{"compound": "CaBe2Ge2-type YIr2Si2", "method": "anisotropic Eliashberg theory in r2SCAN", "anisotropic Migdal–Eliashberg critical temperature T_c calculated with r²SCAN [K]": 2.1, "expt.": "superconducting temperature = 2.52 K (by heat capacity, on a polycrystal)"}
{"compound": "orthorhombic CrSeCl", "space_group": "No. 59", "method": "r2SCAN+rVV10", "remark": "the magnetic order is undecided", "largest atomic magnetic moment [μ_B]": 2.82, "saturation magnetic polarisation J_s [T]": 0.54, "energy of the lowest non-ferromagnetic order relative to the ferromagnetic state [meV per magnetic atom]": 0.2}
{"compound": "alamosite (PbSiO3)", "method": "DFT (r2SCAN)", "electron DOS mass [m₀]": 1.74, "lightest principal electron mass [m₀]": 0.53, "effective electron mass m_n* in the direction of largest mass [m₀]": 4.56, "energy of the next band above the CBM at the same k-point, relative to the CBM [eV]": 0.27, "DOS effective mass m_d* for holes [m₀]": 4.59, "effective hole mass m_h* along the direction of smallest mass [m₀]": 1.25}
{"compound": "chalcopyrite ZnGeAs2", "space_group": "No. 122", "method": "DD-r2SCANH with spin-orbit coupling", "calculated electronic band gap [eV]": 0.8, "expt.": "band gap = 1.15 eV"}
{"compound": "tetragonal B2TeSe4", "space_group": "No. 87", "method": "r2SCAN+rVV10", "static dielectric constant ε_0": 18}
{"compound": "rhombohedral Li2LuCu2Si2", "space_group": "No. 166", "method": "DFT (r2SCAN)", "formation energy [eV atom⁻¹]": -0.4}
{"compound": "NaZn4P3", "space_group": "R-3m", "method": "DFT (r2SCAN)", "conduction-band effective mass [m₀]": 0.30}
{"compound": "hexagonal Sr3GaN3", "space_group": "No. 176", "method": "DFT (r2SCAN)", "formation energy [eV atom⁻¹]": -0.8}
{"compound": "orthorhombic Ba2ZnI2Cl4", "space_group": "No. 42", "method": "DFT (r2SCAN)", "electronic contribution to the dielectric constant": 3.52}
{"compound": "cubic MgPtBi", "space_group": "No. 216", "method": "DFT (r2SCAN)", "magnetization M [μB/atom]": 0.0}
{"compound": "cubic YRh3C", "space_group": "No. 221", "method": "DFT (r2SCAN)", "⟨ε_2^inter⟩ (λ = 800–2500 nm)": 25.4, "average 700–1350 nm optical absorption per particle volume for a small spherical nanoparticle in water [μm² per μm³]": 3.6, "average 400–700 nm optical absorption per particle volume for a small spherical nanoparticle in water [μm² per μm³]": 11.1}
{"compound": "rhombohedral Bi2Br3Cl3", "space_group": "No. 155", "method": "hybrid DFT (HSE06)", "calculated direct gap E_g^dir [eV]": 2.82}
{"compound": "TaWSe2S2", "space_group": "P-6m2", "method": "DFT (r2SCAN)", "V/N [Å³/atom]": 21}
{"compound": "beta-Bi2O3", "method": "DFT (r2SCAN)", "calculated electronic band gap [eV]": 2.1, "expt.": "band gap = 2.58 eV (β, tetragonal)"}
{"compound": "orthorhombic YRhGa2", "space_group": "No. 63", "method": "r2SCAN+rVV10", "formation energy [eV atom⁻¹]": -0.9}
{"compound": "orthorhombic Zr11Ga5", "space_group": "No. 38", "method": "DFT (r2SCAN)", "magnetization M [μB/atom]": 0.0}